Mg2Co12P7 (P-6): calculated and measured properties

### Volume
| source | value | notes |
|---|---|---|
| r2SCAN meta-GGA | 11.23 Å³/atom | calculated |
| expt. | 11.74 Å³/atom | diffraction |